First-principles data

1. AgSbSe (No. 62), uniaxial strain ∥ [001]: -0.8%: HSE06 computed lowest direct bandgap 0.681 eV
2. Pm₂O₃ (No. 164): HSE06 (remark: 4f levels left out) computed lowest direct bandgap 5.762 eV
3. C₂H₈ClNOPb (No. 2): B3PW91 computed lowest direct bandgap 4.064 eV
4. ZnLiNaS₂ (No. 156), (0001) plane strained biaxially by +1.5%: HSE12 computed lowest direct bandgap 3.279 eV, direction-averaged hole mass mh (harmonic mean) 0.763 m_e [experiment: unstrained ZnLiNaS2 (alloy, P-3m1): band gap = 3.41 eV (UV-Vis transmission)]
5. Ag₃PO₄ (No. 215): TASK computed lowest direct bandgap 2.247 eV
6. AsCl₅ (No. 14): GW (G₀W₀@PBE) computed lowest direct bandgap 3.393 eV
7. TaLaSr₂O₆ (No. 12), ε_biax = -3% in the (001) plane, all other strains zero: HSE06 computed lowest direct bandgap 5.481 eV, E_strained − E_unstrained 26.74 meV per atom, average in-plane stress (tensile positive) -9.631 GPa
8. ULi₆O₆ (No. 166), uniaxial strain ∥ [11̄00]: +1%: HSE06 computed lowest direct bandgap 4.049 eV
9. C₁₀H₄F₂O₂S (No. 62): optPBE-vdW computed lowest direct bandgap 3.446 eV
10. ZnBa₂O₃ (No. 164): LMBJ computed lowest direct bandgap 3.725 eV
11. C₁₆H₁₁ClO (No. 1), (001) plane strained biaxially by -1%: PBEsol+D3 computed lowest direct bandgap 2.151 eV
12. CsHgGaF6 (P312), +1.5% shear strain between [11-20] and [1-100]: PBEsol computed lowest direct bandgap 3.257 eV
13. Zn₄CdSe₄Te (No. 160), ε_biax = +2% in the (0001) plane, all other strains zero: r²SCAN computed lowest direct bandgap 0.260 eV
14. CdSeO4 (Pmn21), on the lattice of CdSO4: PBE0@PBE computed lowest direct bandgap 5.113 eV
15. rhombohedral BiAlO3 (R3c): vdW-DF2 computed lowest direct bandgap 3.233 eV
16. Cd₃Sr₂BaO₆ (No. 5): B3LYP computed lowest direct bandgap 3.198 eV